{"compound": "intermetallic Cu2Al", "space_group": "P-3m1", "method": "HISS", "volume [Å^3/atom]": 13}
{"compound": "silver cadmium iodide Ag2CdI4", "space_group": "P-42m", "method": "PBEsol", "volume [Å^3/atom]": 36}
{"compound": "CFKO3Sr", "space_group": "P-6m2", "method": "r2SCAN", "volume [Å^3/atom]": 16, "experiment": "volume = 16.07 Å³/atom (293 K, diffraction)"}
{"compound": "ordered Cs0.5K0.5NaS", "space_group": "P4mm", "method": "PET-OMat-S (machine-learned potential)", "volume [Å^3/atom]": 29}
{"compound": "NaLaHfO4", "space_group": "P4/nmm", "method": "PBEsol", "volume [Å^3/atom]": 15}
{"compound": "AgIn", "space_group": "I41/amd", "method": "r2SCAN", "volume [Å^3/atom]": 20}
{"compound": "Cl2F2La2Se", "space_group": "R-3m", "system": "+1.2% uniaxial strain parallel to [1-100]", "method": "rVV10", "volume [Å^3/atom]": 23}
{"compound": "AuPb", "space_group": "P21/m", "method": "PBEsol", "volume [Å^3/atom]": 23}
{"compound": "lutetium vanadium sulfide LuVS4", "space_group": "C2/c", "method": "HSE06", "volume [Å^3/atom]": 19}
{"compound": "copper titanium chloride Cu2TiCl6", "space_group": "R3", "method": "rVV10", "volume [Å^3/atom]": 22}
{"compound": "BaSnBiTaO6", "space_group": "Cm", "method": "PBEsol", "volume [Å^3/atom]": 16}
{"compound": "tungsten fluoride WF5", "space_group": "C2/c", "system": "(001) in-plane biaxial strain of +2.4%", "method": "r2SCAN+rVV10", "volume [Å^3/atom]": 14}
{"compound": "Ag2F2Pb2SeTe", "space_group": "P4mm", "method": "AM05", "volume [Å^3/atom]": 21}
{"compound": "hafnium sulfide HfS", "space_group": "I4_1md", "system": "(001) in-plane biaxial strain of -1%", "method": "BEEF-vdW", "volume [Å^3/atom]": 17}
{"compound": "As2K3Na6P", "space_group": "Immm", "system": "(010) in-plane biaxial strain of +3%", "method": "HSE03", "volume [Å^3/atom]": 25}
{"compound": "ordered In0.5Al0.5P0.75As0.25", "space_group": "R3m", "system": "-1% uniaxial strain parallel to [0001]", "method": "PET-OMat-S+D3(BJ) (machine-learned potential)", "volume [Å^3/atom]": 23}
{"compound": "Sn2GeSi", "space_group": "Pmm2", "method": "GFN1-xTB (tight binding)", "volume [Å^3/atom]": 28}
{"compound": "BBr2CsMgO3Zn", "space_group": "R3", "method": "PBE0", "volume [Å^3/atom]": 25}
{"compound": "In", "space_group": "R-3m", "method": "PET-OMat-S (machine-learned potential)", "volume [Å^3/atom]": 35, "experiment": "In (I4/mmm): volume = 26.14 Å³/atom (diffraction)"}
{"compound": "Pt2S3Se3Ti", "space_group": "Cm", "method": "rVV10", "volume [Å^3/atom]": 21}
{"compound": "intermetallic PtAu3", "space_group": "P4/mmm", "method": "LDA", "volume [Å^3/atom]": 16}
{"compound": "Hg3S4Se2Zn3", "space_group": "Cm", "method": "r2SCAN", "volume [Å^3/atom]": 24}
{"compound": "SbSiV", "space_group": "P4/nmm", "method": "PET-MAD-S 1.6 (machine-learned potential)", "volume [Å^3/atom]": 16}
{"compound": "InO4P", "space_group": "Cmmm", "method": "HSE06", "volume [Å^3/atom]": 10, "experiment": "InO4P (Cmcm): volume = 11.75 Å³/atom (diffraction)"}